Computed values

Calculations on Hf3Ti3NiAl2 [No. 38] with PBEsol yield a volume of 17.5 Å³/atom.
With HSEsol, we obtain for a nanosheet of ZrSnSe4 (remark: doubtful: the step to a band edge, which was taken from another method's bands, may not hold here) an ionization energy of 6.36 eV.
With PET-MAD-S 1.6 (machine-learned potential), we obtain for MgCd4Se2Te3 [No. 119] (remark: without LO-TO splitting) a highest zone-center phonon frequency of 276 cm-1.
Calculations on PbVO3 [P4mm] (spins alternating (110) planes) with PBEsol yield a volume of 13.3 Å³/atom. Experimentally, PbVO3 (P4mm) has a volume of 13.49 Å³/atom (293 K, diffraction).
Calculations on Ca2MgPdZn [No. 44] with PBE yield a density of states within about 0.2 eV of the Fermi level of 0.597 states/eV per atom.
Calculations on GeSiC2 [R3m] with PBEsol yield a density of 4.621 g/cm³, a mean distance to the nearest neighbour of 1.909 Å, a lattice constant a of 3.164 Å, a lattice constant c of 15.51 Å and a mean distance from the Ge site to its 4 nearest neighbours of 1.965 Å.
Calculations on NiPd3Ge4 [No. 6] (+1.2% biaxial strain in the (001) plane) with PBEsol yield a volume of 15.3 Å³/atom.
Calculations on a sheet of NbO2 (-1.6% uniaxial strain along a shortest lattice vector) with r²SCAN (remark: doubtful: the cells may differ in a second way, such as a distortion that only some of them made, so their differences needn't come from the stated change) yield a density of states within about 0.2 eV of the Fermi level of 0.461 states/eV per atom, an energy relative to the unstrained cell of -5.947 meV/atom and a uniaxial stress, positive in tension of -1.220 N/m.
Calculations on α-MoSi2 [I4/mmm] (+1.2% uniaxial strain along [001]) with PBE yield a mean transverse strain of -0.208 %.
With PBEsol+D3, we obtain for Ga8TeSe7 [No. 156] (-1.6% biaxial strain in the (0001) plane) a mean electron effective mass of 0.11 m_e.
Calculations on PbSi7C8 [No. 156] with GFN1-xTB (tight binding) yield a lowest optical phonon at the zone centre (negative if imaginary) of 59.94 cm⁻¹.
With r²SCAN, we obtain for B20 nickel monosilicide [No. 198] a density of states within about 0.2 eV of the Fermi level of 0.309 states/eV per atom.